First-principles data

Calculations on cubic ThAl$_2$ (#227) with DFT (r2SCAN) yield a formation energy of -0.44 eV/atom. Experimentally, ThAl2 (P6/mmm) has a formation enthalpy of -140 kJ/mol (298 K, direct synthesis calorimetry).